Calculated properties

At the HSE06 level, Ba₂PtNi₃ in No. 166 (+1% uniaxial deformation along [0001]) shows a volume of 18.7 Å³/atom.
At the HSE06 level, YPt₂Ge₂ in No. 139 shows a volume of 18.4 Å³/atom.
According to PBEsol, Ga₂SSe₂ in No. 9 has a volume of 23.5 Å³/atom.
At the SevenNet-l3i5 (machine-learned potential) level, YGa2AlN4 in I-4 shows a volume of 13.0 Å³/atom.
According to PET-MAD-S 1.6 (machine-learned potential), stannite Cu₂ZnSiTe₄ (-1.5% uniaxial deformation along [110]) has a volume of 26.5 Å³/atom.
According to r²SCAN, MoNiAg₂Al₆ in No. 38 (pressurized to 6 GPa) has a volume of 14.3 Å³/atom.
According to r²SCAN, Hg₄SSe₂Te in No. 10 has a volume of 24.2 Å³/atom.
At the rVV10 level, carbon disulphide (CS₂) in No. 136 shows a volume of 25.6 Å³/atom.
According to r²SCAN, TaGe in P213 has a volume of 16.7 Å³/atom.
According to r²SCAN, In₂Al₃PAs₄ in No. 44 has a volume of 24.4 Å³/atom.
At the PET-OMat-S (machine-learned potential) level, SrCoF₄ in No. 63 shows a volume of 14.9 Å³/atom.
According to r2SCAN+rVV10, MoPt₂Se₅Te in No. 8 (+0.75% uniaxial deformation along [010]) has a volume of 23.3 Å³/atom.
At the PBEsol level, SbTlF₆ in No. 148 (remark: doubtful: two programs disagree under PBEsol) shows a volume of 19.9 Å³/atom.
According to SevenNet-0 (machine-learned potential), Nb₂Co₂In in No. 127 has a volume of 15.5 Å³/atom.
At the rVV10 level, C₁₆H₈S₃ in No. 19 (remark: doubtful: the cell isn't fully relaxed) shows a volume of 11.0 Å³/atom. When it is measured, the volume is 11.37 Å³/atom (173 K, diffraction).
At the HSEsol level, Na₂CaGe in No. 225 shows a volume of 23.5 Å³/atom.
According to PBEsol, LaIr₂Sn₂ in No. 139 has a volume of 21.6 Å³/atom.
According to r²SCAN, Sc₂Ge₂Te₇ in No. 12 has a volume of 35.0 Å³/atom.
According to r²SCAN, In5AlP2As4 in P4mm has a volume of 21.6 Å³/atom.
At the EAM (force field) level, W₂Mo in No. 63 (ε_biax = +2.4% in the (001) plane) shows a volume of 16.3 Å³/atom.
At the r²SCAN level, NiAl in P213 shows a volume of 12.0 Å³/atom. Experiment gives NiAl (Pm-3m) a volume of 11.96 Å³/atom (diffraction).
At the PBEsol level, TiMo₅Al₂ in No. 115 shows a volume of 15.0 Å³/atom.
At the MS1 level, Ba₂HfGeO₆ in No. 123 shows a volume of 13.2 Å³/atom.
At the r²SCAN level, Sb₄SiSe₈ in No. 216 shows a volume of 29.4 Å³/atom.